Simulation summary

Crystal	Space group	System	Theory	Remark	Result	lab value
Ti5Cu(100) surface	Cmmm	film thickness 8.0 Å	SevenNet-0 (machine-learned potential)	-	surface energy 1.64 J/m²	-
Pb3CdSSe3	P1	neutral Se-on-S antisite, 32-atom cell	DFT (r2SCAN)	-	mean outward shift of the defect site's first shell of neighbours 0.060 Å; largest shift of a host atom 0.086 Å	-
RbZn2BO3Cl2	R32	Cd incorporated on the Zn sublattice (CdZn), Cd doping level: 12.5%	PBEsol+D3(BJ)	-	computed widest gap near the Fermi level 3.507 eV; computed gap between filled and empty levels 3.507 eV	undoped RbZn2BO3Cl2 (R32): optical gap = 6.26 eV (UV absorption)
NaBiTi2O6	P4mm	Si substituting for Bi, 1 in 4	DFT-PBEsol	doubtful: the cell isn't fully relaxed	net spin moment of the cell 0.108 μB; largest spin moment on one atom 0.011 μB	-
CaPd4In2(100) surface	P4_2/mnm	film thickness 11.7 Å	DFT (r2SCAN)	-	mean distance to the nearest neighbour 2.676 Å; distance between the film's outermost nuclei 10.31 Å; shortest distance between two atoms 2.589 Å	-
A15 V3Pd	Pm-3n	Ni substituting for V, 1 in 24	DFT (r2SCAN)	-	density of states within about 0.4 eV of the Fermi level 1.204 states/eV per atom	-
TaMoN	P4/nmm	Ca substituting for Ta, 1 in 8	optB88-vdW	doubtful: it includes the strain energy of another functional's geometry	substitution energy -0.02 eV	-
Y3GaSi3	Imm2	-	DFT-PBEsol	-	energy of formation -0.83 eV per atom	-
Zr2N2Te	P-3m1	-	DFT (r2SCAN)	-	density of states within about 0.4 eV of the Fermi level 0.108 states/eV per atom	-
LiYbO2 (lithium ytterbium oxide)	-	(001) film, approx. thickness 7 Å, Fe instead of the outermost Yb	DFT-PBEsol	-	work function 4.83 eV	-
Al4Si4TeSe3	Pm	-	rev-vdW-DF2	-	bulk modulus 36 GPa	-
Mo7W2Ir3Pt3Al9	P1	-	PET-OMAD-S (machine-learned potential)	-	energy of formation -0.25 eV per atom	-